First-principles data

zinc-blende silicon carbide, (110) surface plane, 10.8 Å film with H-terminated surfaces by HSE06@PBE → theoretical band gap 2.76 eV [expt.: bulk SiC (3C, F-43m): band gap = 2.39 eV]
F4PbSr in R-3m, No. 166, (11-20) surface plane, 8.3-Å-thick slab by HSE06@PBE → theoretical smallest direct gap 6.159 eV
ZnSiN2 in P3m1, In substituting for Zn, 1 in 9 by revTPSS (remark: doubtful) → net spin moment of the cell 0.336 μB, largest spin moment on one atom 0.012 μB
NbS4Sb in P-6m2, No. 187 by GGA-PBE → density of states within about 0.4 eV of the Fermi level 0.546 states/eV per atom
ordered AgBr0.5I0.5 in R3m, No. 160, Se atom occupying a Br lattice site (SeBr), 1 in every 7 substituted by LDA (remark: doubtful: the moment doesn't fit the electron count, so bands are partly filled on this k-mesh) → net spin moment of the cell 0.763 μB, largest spin moment on one atom 0.207 μB
palladium diselenide in Pa-3, No. 205, (001) surface plane, 12.7-Å-thick slab by LDA (remark: doubtful: it includes the strain energy of another functional's geometry) → surface energy 0.50 J/m²
alpha-gallium trifluoride by mBJ → theoretical widest gap near the Fermi level 8.394 eV, theoretical gap between filled and empty levels 8.394 eV [expt.: band gap = 9.6 eV (rhombohedral)]
AsGa4P2Sb in R3m, No. 160, neutral P on the As site (PAs), relative to the pure elements, supercell of 32 atoms by r²SCAN (remark: doubtful: it includes the strain energy of another functional's geometry) → formation energy 0.02 eV
LiSc in P4/nmm, (100) surface, 9.6 Å film by BLYP → work function 1.96 eV
Al2MgS2Se2 in R-3m, No. 166, In atom occupying a Mg lattice site (InMg), -2.4% biaxial strain in the (0001) plane (indexed on the ordered cell), 1 in 4 by PBE+D3(BJ) → lattice constant a 3.694 Å, lattice constant c 38.09 Å, mean distance from the doped site to its 6 nearest neighbours 2.635 Å, change in volume per atom 0.756 %
B2FeNi in P2_1/m, No. 11 by GGA-PBEsol → lattice constant a 3.925 Å, lattice constant b 3.017 Å, lattice constant c 5.199 Å, density 7.349 g/cm³, mean distance to the nearest neighbour 1.945 Å, β of the conventional cell 91.60 °
Ge2Sc2Se5 in P-3m1, No. 164 by GGA-PBEsol → theoretical band gap 0.75 eV
fcc palladium, (110) surface plane, 21.9-Å-thick slab by GGA-PBEsol → surface energy 2.11 J/m² [expt.: Pd (fcc, Fm-3m): mean surface energy = 2.1 J/m²]
LAO in Imma, No. 74, neutral La-site vacancy (VLa), relative to the pure elements, supercell of 40 atoms by MACE-MPA-0 (machine-learned potential) → formation energy 11.42 eV
WMo3S6Se2 in P-6m2 by HSE06@PBE → theoretical widest gap near the Fermi level 1.257 eV, theoretical gap between filled and empty levels 1.257 eV
Al3As3Ga2InP3 in Cm, No. 8 by GGA-PBEsol (remark: doubtful) → static dielectric constant 12.6
rhombohedral Sb in R-3m, (10-11) surface, 7.2 Å film by GGA-PBE → work function 4.46 eV [expt.: Sb (rhombohedral, R-3m): work function = 4.55 eV]
PdPtSi in P31m, No. 157 by LDA → density of states within about 0.4 eV of the Fermi level 0.201 states/eV per atom
CNb4Si3 in Pm-3m, No. 221 by GGA-PBEsol (remark: doubtful: it includes the strain energy of another functional's geometry) → formation energy -0.06 eV per atom
LiInSe2 in Pna21, (010) surface, 12.8 Å film by PBE0@PBE → theoretical smallest direct gap 3.342 eV [expt.: bulk LiInSe2 (Pna21): band gap = 2.83 eV (298 K)]
YScAlInN4 in Pmm2 by GGA-PBE → volume 12.2 Å³ per atom
rutile titania, (101) surface plane, 9.9-Å-thick slab by r²SCAN → ionization potential 7.02 eV [expt.: TiO2 (P42/mnm): ionisation energy = 8.2 eV ((110) face)]
Ti2GaAs3 in P-6m2, neutral Ga vacancy, 24-atom cell, from the pure elements by MACE-MPA-0 (machine-learned potential) (remark: doubtful: it relaxed to a cell whose proportions differ from the given one's by over 8%) → formation energy 0.33 eV
As2Ga3Sb in P3m1, No. 156, Sn atom occupying a Sb lattice site (SnSb) (site 1 of 2), 1 in every 6 substituted by GGA-PBE → lattice constant a 4.172 Å, lattice constant c 20.67 Å, mean distance from the doped site to its 4 nearest neighbours 2.607 Å, change in volume per atom -0.053 %
CdO in Fm-3m, neutral O interstitial, 32-atom cell, Cd-rich by LDA (remark: doubtful) → formation energy 3.62 eV
ordered Si0.5Ge0.5O2 in P2_1, No. 4, (100) surface plane, 4.4-Å-thick slab by vdW-DF → ionization potential 8.40 eV
carbon, P at a substitutional site (PC) in a sheet, 1 in every 32 substituted by GGA-PBEsol → net spin moment of the cell 1 μB, largest spin moment on one atom 0.058 μB
Au2Ba in P6/mmm, No. 191, (11-20) surface plane, 7.2-Å-thick slab by r²SCAN (remark: doubtful) → density of states within about 0.2 eV of the Fermi level 0.251 states/eV per atom
Pd3Zn in P6_3/mmc, No. 194 by LDA → density of states within about 0.2 eV of the Fermi level 1.107 states/eV per atom
Ge3Si in C2/m, (100) surface, 13.0 Å film, hydrogen-capped by MACE-MPA-0 (machine-learned potential) → surface energy relative to the bulk and H2 molecules 0.251 J/m²
Ti2Cd in I4/mmm, (110) surface, 8.1 Å film by GGA-PBE → surface energy 1.59 J/m²
orthorhombic tridymite (SiO2) in C2221 by GGA-PBEsol → volume 15.4 Å³ per atom [expt.: volume = 15.08 Å³/atom (diffraction)]